First-principles data

At the TPSS level, a (0 1 0) slab of orthorhombic GeSe2 (space group Fdd2) (9.8 Å film) shows an E_vac − E_CBM of 4.54 eV.

As measured, Al2Cu (I4/mcm) has a formation enthalpy of -9.75 kcal/mol (298 K). According to PET-OMAD-S (machine-learned potential), fluorite-type Al2Cu has a formation energy of -0.18 eV atom⁻¹.

According to LDA, a (1 0 0) slab of tetragonal ordered Ge0.5Si0.5O2 (space group P-42_1m) (4.3 Å film) has a surface energy per unit area of 1.44 J m⁻².

At the r2SCAN level, a (1 1 0) slab of 3C-SiC (space group F-43m) (15.5 Å film, hydrogen-capped) shows an E_vac − E_CBM of 3.20 eV.

According to PBEsol, a (10-10) slab of wurtzite AlP (6.7 Å film) has a surface energy per unit area of 0.85 J m⁻².

At the LDA level, a (11-20) slab of rhombohedral Hf2CoAuSn2 (space group R3m) (4.4 Å film) (remark: doubtful: it includes the strain energy of another functional's geometry) shows a surface energy per unit area of 1.95 J m⁻².

At the rSCAN level, a (1 1 0) slab of tetragonal HfTaNbC3 (space group I4mm) (6.8 Å film) shows a WF of 3.42 eV.

At the PBEsol level, the (100) surface of MgCdHg3S5 (space group Imm2) (6.2 Å film) shows a calculated lowest direct band-gap energy E_dir of 0.913 eV.

According to MS2, a (11-20) slab of rhombohedral Ta2CAl (space group R-3m) (9.2 Å film) (remark: doubtful: it includes the strain energy of another functional's geometry) has a surface energy per unit area of 2.78 J m⁻².

At the LAK level, a Cu-on-Ru substitution (CuRu) in hexagonal ReRuB4 (space group P-6m2) (1 in 4) shows a DOS within ~0.4 eV of EF of 0.186 states/eV per atom.

At the PET-MAD-S 1.6 (machine-learned potential) level, rhombohedral W2Mo5 (space group R-3m) shows a cell volume per atom of 15.9 Å3/atom.

According to r²SCAN+D4, the (11-20) surface of delafossite CuGaO2 (space group R-3m) (5.9 Å film) has an ionization potential (IP) of 4.81 eV.

According to SevenNet-l3i5 (machine-learned potential), the (11-20) surface of FePtNi (space group P3m1) (4.0 Å film) has a surface energy per unit area of 1.42 J m⁻².

At the PET-OMAD-S (machine-learned potential) level, a (11-20) slab of trigonal GaBNSb (space group P3m1) (5.2 Å film) shows a surface energy per unit area of 0.42 J m⁻².

According to PBE, a Cl-on-S substitution (ClS) (4-fold site) in monoclinic PbSbS2Br (space group C2/m) (1 in 12) has a substitution energy E_sub of -0.39 eV.

According to PET-MAD-S 1.6+D3(BJ) (machine-learned potential), neutral Se on the S site (SeS) in monoclinic ordered ZrS0.5Se1.5 (space group Cm) (36-atom cell, from the pure elements) has a defect formation enthalpy ΔHf of 0.47 eV.

In the lab, Na3SbS4 (P-421c) shows a volume of 23.39 Å³/atom (diffraction). According to r2SCAN, c-Na3SbS4 has a cell volume per atom of 23.0 Å3/atom.

According to PBE+D3(BJ), a sheet of ScNbSe4 (space group P2/m) (2 layers) has a WF of 5.62 eV.

According to rev-vdW-DF2, an isolated sheet of monoclinic GeTe3S (space group Cm) (1 layer) has a DOS within ~0.2 eV of EF of 0.299 states/eV per atom.

At the PET-OMAD-S (machine-learned potential) level, an isolated sheet of rhombohedral graphite (C) (space group R-3m) (4 layers) (remark: doubtful: it includes the strain energy of another functional's geometry) shows a cleaving energy of -0.04 J m⁻².

When MnPt3 (Pm-3m) is measured, the saturation moment per atom is 1.03 μB (Cu3Au type, 77 K). According to PBEsol, L12 MnPt3 has a total magnetic moment per atom of 1.07 Bohr magnetons per atom.

At the rev-vdW-DF2 level, a neutral O vacancy (VO) (2-fold site) in tetragonal MgPb3O4 (space group P4mm) (32-atom cell) shows an average displacement of first-nearest-neighbor atoms away from the defect site of 0.070 Å and a maximum atomic displacement in the host lattice of 0.083 Å.

At the PET-MAD-S 1.6 (machine-learned potential) level, GaAl (space group Aem2) shows a cell volume per atom of 19.4 Å3/atom.

According to PBE, a Si-on-Ga substitution (SiGa) in trigonal ordered AgGa0.5Al0.5O2 (space group P-3m1) (1 in 4) (remark: doubtful: it includes the strain energy of another functional's geometry) has a substitution energy E_sub of -1.37 eV.